Calculated properties

- ordered Cd₀.₂₅Zn₀.₇₅CN₂ in C2: r²SCAN+rVV10 mean atomic volume 14 Å³ per atom
- rutile-type silica: Boltzmann equation in the hybrid HSE06 relative weight of the Wigner coherence term in κ_lat at 300 K (BTE with the HSE06 hybrid functional) 0.46 %, lattice thermal conductivity anisotropy ratio κ_max/κ_min at 300 K (BTE, HSE06) 1.85, smallest eigenvalue of κ_lat (HSE06, phonon BTE, T = 300 K) 67.80 W/(m K), mean fractional phonon linewidth ⟨Γ/ω⟩ at T = 300 K from HSE06 0.5 %, mean phonon thermal conductivity at 300 K from Boltzmann transport with the HSE06 hybrid functional 87.10 W/(m K); vs measured: thermal conductivity 80 W/(m K) (single crystal, 295 K, time-domain thermoreflectance)
- K2ZrO3 in Cmc21: HSE06+D3 computed band gap 5.5 eV
- ordered Hg₀.₅Zn₀.₅Se in I4̄2d: AMSET without the carriers' screening of phonons (r²SCAN's bands fitted to HSE06's, with spin-orbit coupling) fraction of electron scattering due to polar phonons in the pure crystal at 900 K 97 %, thermoelectric power factor (PF) anisotropy ratio, best/worst axis, with electron doping optimised for the best axis (AMSET, T = 900 K) 1.1, AMSET-calculated best-axis power factor (PF) at 900 K, maximized over electron concentration 4.0 μW/(cm K²), σ (AMSET, n_e = 10¹⁹ cm⁻³, T = 900 K) 172 S/cm, μ_e (n = 10¹⁹ cm⁻³, 900 K, AMSET) 107 cm² V⁻¹ s⁻¹
- MgSc₃CO₃ in Pm3̄m: r²SCAN, from the optical spectrum Drude plasma frequency 4.13 eV
- CuNi₃O₄ in C2/m: hybrid DFT (HSE06) highest zone-centre vibrational wavenumber from HSE06, excluding the LO shift 593 cm-1, band strength A of the most intense infrared absorption with the HSE06 hybrid functional 1512 km/mol per formula unit, total IR intensity per unit volume (HSE06) 59.48 km/mol per Å³, HSE06-calculated ratio of the strongest infrared line's strength to the summed strength of all lines 34 %, frequency ω of the mode with the highest IR intensity at the HSE06 level 413 cm-1
- rhombohedral alite (tricalcium silicate): r²SCAN, at 300 K with vibrations equilibrium volume at 300 K (r2SCAN + phonons) 13.80 Å³ per atom; vs measured: volume 13.10 Å³/atom (diffraction)
- hafnium tritelluride in P2₁/m, start: r²SCAN: G₀W₀@r²SCAN G0W0 quasiparticle lifetime of electrons 2 eV above the Fermi level 16.3 fs, G₀W₀ IMFP for 2 eV electrons 6.1 nm, hot-hole lifetime at 2 eV (G0W0) 7.3 fs, hole IMFP at 2 eV (G0W0) 2.7 nm, G₀W₀ IMFP for 5 eV electrons 1.1 nm
- gallium arsenate in P2₁/c, temperature: 300: DFT (r2SCAN) c-axis κ_lat at 300 K from first-principles Boltzmann transport (r²SCAN) 23.49 W/(m K)
- NaBiTeSe in F4̄3m: strained cells' levels (r²SCAN, without spin-orbit coupling) valence-band deformation potential 0.8 eV
- YPt₃B in P4mm: DFT (r2SCAN) formation energy from the elements -1.0 eV per atom
- ZnGaON in Pmc2₁: Boltzmann equation in r²SCAN Wigner coherence term as a fraction of the total lattice thermal conductivity at 300 K (r2SCAN, Boltzmann transport) 0.34 %, max/min LTC anisotropy at 300 K (DFT-r2SCAN + BTE) 1.34, lattice thermal conductivity along the least conductive direction at 300 K (BTE, r2SCAN) 32.28 W/(m K), mean fractional phonon linewidth at T = 300 K from r²SCAN Boltzmann transport calculations 0.95 %, average lattice thermal conductivity at 300 K from the Boltzmann transport equation with r2SCAN 38.24 W/(m K)
- InAl₅Sb₆(0 1 0) surface in Cm: r²SCAN+rVV10 E_surf 0.7 J m-2
- Cu₉Al₃Ge in P4̄3m: r²SCAN, from the Fermi surface average Drude plasma frequency 3.52 eV
- VS in P63/mmc: DFT (r2SCAN) largest local moment 2.22 μB, magnetisation μ_0M 0.00 T, energy gain of the FM state over the most stable alternative spin configuration -353 meV per magnetic atom
- NiCuAl3 in Cmcm, spin-orbit: if heavy: phonons alone in r²SCAN, at 300 K r2SCAN electron-phonon resistivity at 300 K, SOC-corrected where applicable 6.92 uOhm cm, r2SCAN electron mean free path at 300 K, including any spin-orbit correction 24.6 nm